C15 LaOs2; r2SCAN; volume 19.2 Å³/atom; vs lab value: volume = 19.29 Å³/atom (diffraction)
rock salt CaO [Fm-3m]; derived from r2SCAN and from the RPA on formation and cohesion (on r2SCAN's orbitals); disagreement between the RPA's formation energy and the functional's 0.021 eV per atom
tetragonal MnFe8 [I4/mmm]; r2SCAN; density 7.79 g/cm³; energy above competing phases 47 meV/atom; cohesive energy 4.46 eV/atom; states at Fermi level 0.70 per eV per atom
rhombohedral Ti2AsTe2 [R-3m]; PBEsol+DMFT at 600 K with a fixed double counting; magnetic ions' share of the states at the poorer edge of the gap by DMFT, taken as 0 if there is no gap or a wide band sets it 0.00 %
trigonal Zn5Te4S [P3m1]; HSE06; calculated band gap 1.29 eV
cubic Ni2SnO4 [Fd-3m]; PBEsol+DMFT at 600 K; magnetic ions' share of the states at the poorer edge of the gap by DMFT, taken as 0 if there is no gap or a wide band sets it 0.00 %
triclinic V4O7 [P-1], transition: Néel; HSE06 fit to orders; Curie-Weiss temperature by the fit to orders in HSE06 -29 K; vs lab value: Curie-Weiss temperature = -20 K (fit above the metal-insulator transition)
Ta6Si5 [Ibam]; r2SCAN; formation energy -0.52 eV/atom
(105) tetragonal V4Zn surface [I4/mmm]; r2SCAN; work function 4.50 eV
Na3BiO3 [I-43m], (100) surface; r2SCAN; ionization energy 4.47 eV
tetragonal Ga4SnSb2Se [I-4]; r2SCAN+rVV10; bulk modulus 53 GPa
orthorhombic Rb2LiCl3 [Cmcm]; r2SCAN+rVV10; formation energy -2.23 eV/atom
orthorhombic InAlSeS2 [Cmc21]; HSE06, with r2SCAN's spin-orbit correction; calculated band gap in the cell 2.65 eV
CaGa3 [Pm-3m]; r2SCAN; density 5.25 g/cm³; energy above competing phases 195 meV/atom; cohesive energy 2.94 eV/atom; states at Fermi level 0.36 per eV per atom
ZnRh2O4 [Fd-3m]; r2SCAN+rVV10; net magnetic moment 0.00 μB/atom
tetragonal Ba3In2O6 [I4/mmm]; r2SCAN; formation energy -2.41 eV/atom
awaruite (FeNi3); r2SCAN (remark: not an altermagnet); spin polarisation of a current along its best direction 0.00 %; largest altermagnetic splitting 0.00 eV; mean altermagnetic splitting 0.000 eV
tetragonal FePt2Be [P4/mmm]; r2SCAN; density 14.96 g/cm³; energy above competing phases -2 meV/atom; cohesive energy 5.53 eV/atom; states at Fermi level 0.34 per eV per atom
FeSi2 [Cmce]; r2SCAN; bulk modulus 197 GPa; vs lab value: bulk modulus = 243.5 GPa
La2Co2Rh3B4 [Fmmm]; r2SCAN; volume 13.3 Å³/atom
rhombohedral Tb3ThC2 [R-3m]; r2SCAN+rVV10 (remark: 4f moments left out); largest atomic moment 0.08 μB; magnetisation 0.09 T; size of the spin polarisation at Fermi level 10 %
tetragonal Fe5Al3B2 [P4/mbm]; r2SCAN; shear modulus 56 GPa; Young's modulus 150 GPa
tetragonal BaO3 [P-421m]; r2SCANh; formation energy -1.43 eV/atom
trigonal MgIn2C2 [P-3m1]; r2SCAN; net magnetic moment 0.00 μB/atom
cubic NiO; r2SCAN+U+rVV10; largest atomic moment 1.66 μB; magnetisation 0.00 T; lead of parallel spins over the best other order -113 meV per magnetic atom; vs lab value: ordered moment = 2.2 μB (for Ni, 300 K, magnetic X-ray scattering)
Zr2B [R-3m]; r2SCAN; density 5.69 g/cm³; energy above competing phases 169 meV/atom; states at Fermi level 0.54 per eV per atom
triclinic CsTe2S4 [P1]; r2SCAN; net magnetic moment 0.00 μB/atom
chalcopyrite CdGeP2; GW (G0W0 from r2SCAN); calculated band gap 1.65 eV; vs lab value: band gap = 1.72 eV
LiBH3 [C2/m]; r2SCAN; shear modulus 21 GPa; Young's modulus 52 GPa
LaAu [Pnma]; r2SCAN; bulk modulus 72 GPa
lakargiite (CaZrO3); r2SCAN; formation energy -3.60 eV/atom; vs lab value: formation enthalpy = -1767 kJ/mol (298 K, Kubaschewski's thermochemical tables)
MgFeIr [P4mm], double counting: fixed, bands: r2scan, kelvin: 600; r2SCAN+DMFT at 600 K with a fixed double counting, paramagnetic; paramagnet's gap by DMFT 0.0 eV; paramagnet's largest lasting local moment along one axis by DMFT 2.28 μB; largest instantaneous local moment along one axis by DMFT 2.62 μB